PBEsol run on ordered In₀.₈Al₀.₂As (R3m), (112̄0) face, slab thickness = 8.5 Å finished: electron affinity = 4.02 eV
rev-vdW-DF2 run on GaAl₂Bi₃ (Imm2), (010) face, slab thickness = 20.2 Å finished: electron affinity = 4.37 eV
r2SCAN+D3(BJ) run on In2GaAs3 (P3m1), (11-20) surface, 8.6 Å film finished: electron affinity = 4.03 eV
PBE run on BeGeAs₂ (R3m), (112̄0) face, slab thickness = 3.9 Å finished: electron affinity = 4.39 eV
PBEsol run on zinc-blende ZnSe (F4̄3m), (110) face, slab thickness = 6.0 Å finished: electron affinity = 3.74 eV; vs experimental value: electron affinity 4.12 eV ((110) face, photoemission ionisation energy minus band gap)
rev-vdW-DF2 run on WS₂ (P6₃/mmc), free-standing 2D crystal, layer count 3 finished: electron affinity = 4.20 eV; vs experimental value: WS2 (R3m): electron affinity 3.62 eV (film, 1 layer, inverse photoemission with UPS)
r2SCAN+rVV10 run on α-SnSe (Pnma), free-standing 2D crystal, layer count 2 finished: electron affinity = 3.51 eV; vs experimental value: SnSe (orthorhombic (GeS-type, Pnma)): electron affinity 4.03 eV ((100) face, photoemission plus optical absorption)
LDA run on ordered PtSSe₀.₅Te₀.₅ (Cm), (010) face, slab thickness = 3.8 Å finished: electron affinity = 4.59 eV
PBE run on rock-salt SnTe (Fm-3m), (110) surface, 4.5 Å film finished: electron affinity = 3.77 eV; vs experimental value: SnTe (cubic, Fm-3m): electron affinity 4.5 eV (298 K)
PBE run on GeO2, (101) film, about 7 Å thick finished: electron affinity = 4.98 eV
PBEsol run on SnGeO4 (P-421m), (100) surface, 6.9 Å film finished: electron affinity = 6.23 eV
r2SCAN+D3(BJ) run on ordered GaTe₀.₅Se₀.₅ (P3m1), free-standing 2D crystal, layer count 4 finished: electron affinity = 3.88 eV
PBEsol run on PbSi3C4 (P3m1), (11-20) surface, 6.5 Å film finished: electron affinity = 4.05 eV
PBE run on InSb-I, (110) face, slab thickness = 9.2 Å finished: electron affinity = 3.77 eV; vs experimental value: electron affinity 4.59 eV (single crystal, (110) face, photoelectric threshold minus gap)
PBEsol run on GaAlAs2 (Cm), (010) surface, 4.0 Å film finished: electron affinity = 3.79 eV
PBEsol run on ordered InP₀.₅As₀.₂₅Sb₀.₂₅ (Cm), (010) face, slab thickness = 10.7 Å finished: electron affinity = 4.13 eV
r2SCAN run on K4HfCS6 (Imm2), (010) surface, 5.7 Å film finished: electron affinity = 1.98 eV
PBE run on GeSi₂N₄ (P2₁/m), (010) face, slab thickness = 4.4 Å finished: electron affinity = 5.26 eV
PBE run on ordered Sn₀.₂₅Ge₀.₇₅S₀.₅Se₁.₅, free-standing 2D crystal (remark: doubtful) finished: electron affinity = 5.50 eV
PBEsol run on ordered Ga₀.₅Al₀.₅P₀.₅Sb₀.₅ (R3m), (112̄0) face, slab thickness = 4.2 Å finished: electron affinity = 3.79 eV
LDA run on ordered Sn₀.₅Ge₀.₅Bi₂Se₂Te₂, neutral V_{Se} defect (site 1 of 4) in a sheet, 28 atoms/cell (remark: doubtful) finished: electron affinity = 4.92 eV
SCAN run on rhombohedral GeTe, (112̄0) face, slab thickness = 10.4 Å finished: electron affinity = 4.32 eV; vs experimental value: GeTe (R3m): electron affinity 4.2 eV (2e+20 carriers per cm³, from Al-Al2O3-GeTe junction, tunnelling)
HSE06@PBE run on tetragonal SiS2 (I-42d), (110) surface, 10.0 Å film finished: electron affinity = 3.94 eV
PBE run on Sc5InN6 (C2/m), (100) surface, 14.3 Å film finished: electron affinity = 3.29 eV